Simulation summary

* hexagonal B2 Bi1 Hf2 (space group P-6m2): r2SCAN calculated density 12.86 g/cc, ΔE vs. competing phases 164 meV atom⁻¹, atomisation energy per atom 6.06 eV atom⁻¹, density of states at the Fermi level 0.35 per eV per atom
* orthorhombic B2 C1 Tb1 (space group Pbam): r2SCAN mean atomic volume 10.8 Å³ per atom
* (10-10)-oriented Ti2GaC MAX phase surface (space group P63/mmc): r2SCAN surface energy 2.01 J m-2
* rhombohedral Ca4 Sn1 Te5 (space group R-3m): r²SCAN+rVV10 net magnetization 0.00 μ_B/atom
* rhombohedral C2 Cd1 Ti3 (space group R3m): r2SCAN formation energy from the elements -0.77 eV atom⁻¹
* orthorhombic C2 Ni1 Sm1 (space group Amm2): r2SCAN calculated density 7.59 g/cc, ΔE vs. competing phases -71 meV atom⁻¹, density of states at the Fermi level 0.34 per eV per atom
* monoclinic Pd1 Se4 Sn1 (space group P2/c): HSE06+D3 mean atomic volume 22.1 Å³ per atom
* monoclinic Ca1 H1 Mn1 N1 (space group P21/m): r2SCAN mean atomic volume 13.3 Å³ per atom
* tetragonal Mg1 N4 Ti3 (space group I4/mmm): r2SCAN formation energy from the elements -1.77 eV atom⁻¹
* rhombohedral Mg1 N4 Si1 W1 (space group R3), spin-paired calculation: r2SCAN calculated direct band gap 3.18 eV
* tetragonal Al1 As4 Cu1 Si2 (space group P-42c): Boltzmann equation in r²SCAN lattice thermal conductivity anisotropy ratio κ_max/κ_min at room temperature (BTE, r2SCAN) 1.09, 300 K lattice thermal conductivity (LTC) in the lowest-κ direction from r2SCAN Boltzmann transport calculations 28.14 W/m·K, mean relative phonon linewidth at room temperature (BTE, r2SCAN) 0.46 %, average lattice thermal conductivity at room temperature (r2SCAN) 29.8 W/m·K
* Y2Cu3Al5 (space group P4mm): r2SCAN electron-phonon resistivity at 300 K 13.9 micro-ohm cm
* rock salt mercury selenide (space group Fm-3m): r2SCAN formation energy from the elements -0.11 eV atom⁻¹ [expt.: HgSe (F-43m): formation enthalpy -10.4 kcal/mol (298 K)]
* PbGa2Te4 (space group I422), (321) surface: r²SCAN+rVV10 surface energy 0.36 J m-2
* SrCa2Al2Ge2 (space group Immm): r2SCAN 300 K resistivity of 8-nm-wide square nanowires calculated with the r²SCAN functional 45.6 micro-ohm cm
* triclinic K4 S2 Se1 Zn1 (space group P-1): HSE06 formation energy from the elements -1.14 eV atom⁻¹
* hexagonal Cu1 La1 O2 (space group P63/mmc), temperature: 300: HSE06 lattice thermal cond. κ_latt ∥ c (T = 300 K, HSE06, Boltzmann eq.) 19.45 W/m·K
* cubic Ti1 W7 (space group Im-3m): the Boltzmann equation for a metal (r²SCAN, scaled by Ziman's formula, with PBEsol's spin-orbit correction) Ziman resistivity ρe-ph at T = 77 K (r²SCAN plus SOC correction, if any) 0.85 micro-ohm cm
* Nb2GaN (space group P63/mmc): r2SCAN formation energy from the elements -0.81 eV atom⁻¹
* monoclinic Hf6 N15 Sc8 Zn1 (space group C2/m): r²SCAN, for the best-conducting or the mean polarisation energy of the lowest-lying plasmon mode for the most conducting or the mean polarization 2.05 eV
* Ge2ON2 (space group Cmc21): HSE06 mean atomic volume 13.9 Å³ per atom [expt.: volume 13.68 Å³/atom (diffraction)]
* orthorhombic yttrium tritelluride (space group Cmcm): r²SCAN, from the Fermi surface mean free-carrier plasma frequency ωpl 5.89 eV
* rhombohedral Pd3 Pt1 Se6 Tl2 (space group R-3m): r²SCAN, without spin-orbit coupling, at 300 K electron effective mass for density of states calculations 1.02 m_0, hole DOS mass 2.97 m_0
* zinc blende silicon carbide, temperature: 300: Boltzmann equation in the hybrid HSE06 mean phonon thermal conductivity at room temperature from Boltzmann transport with the HSE06 hybrid functional 529.86 W/m·K, phonon thermal conductivity κph in the direction where it is lowest, from the Boltzmann equation with HSE06 at room temperature 529.86 W/m·K, ratio of largest to smallest principal lattice thermal conductivity at room temperature from the phonon Boltzmann equation at the HSE06 level 1.00, average phonon linewidth-to-frequency ratio at room temperature from the Boltzmann transport equation with HSE06 0.12 %, fractional contribution of the wave-like channel to κph at room temperature (BTE, HSE06 force constants) 0.62 % [expt.: thermal conductivity 4.9 W/(cm K) (β)]
* trigonal Nb3 S10 W2 (space group P-3m1): r2SCAN hyperbolic window width ΔE 0.26 eV, CIELAB chroma 11, L* 57, CIE a* 4, b* (yellowness/blueness) -10, minimum plasma energy over polarizations 0.04 eV
* tetragonal Ag4 In2 Mg5 Zr1 (space group P4/mmm): r2SCAN bulk modulus K 71 GPa
* trigonal Ba1 Mg2 N2 (space group P-3m1): HSE06 net magnetization 0.00 μ_B/atom
* YMgSi2O5N (space group C2), temperature: 300: Boltzmann equation in r²SCAN average lattice thermal conductivity at room temperature (r2SCAN) 8.9 W/m·K, 300 K lattice thermal conductivity (LTC) in the lowest-κ direction from r2SCAN Boltzmann transport calculations 7.70 W/m·K, lattice thermal conductivity anisotropy ratio κ_max/κ_min at room temperature (BTE, r2SCAN) 1.35, mean relative phonon linewidth at room temperature (BTE, r2SCAN) 1.04 %, off-diagonal share of the lattice thermal conductivity at room temperature from r2SCAN Boltzmann transport 5.38 %
* hexagonal Al3 Li2 O6 Pt1 (space group P63/mmc): r2SCAN minimum plasma energy over polarizations 0.01 eV, ratio of the two largest principal plasma energies (smaller/larger) 1, fraction of incident solar radiation absorbed by a flat surface 69 %, light transmittance τv of a layer of thickness 10 nm under daylight illumination 84 %, plasmonic FOM (−Re ε/Im ε) at 633 nm 0.00, R(633 nm) 14 %
* tetragonal Ga2 Ge1 N4 Zn1 (space group I-4): r2SCAN formation energy from the elements -0.48 eV atom⁻¹
* (210)-oriented cubic ordered Hf1.5Ti0.5Ni surface (space group Fd-3m), spin-paired calculation: r2SCAN surface energy 2.21 J m-2
* TiO2(B) (space group C2/m), (110) surface: r2SCAN surface energy 0.78 J m-2 [expt.: TiO2 (rutile, P42/mnm): mean surface energy 2.2 J/m² (surface enthalpy)]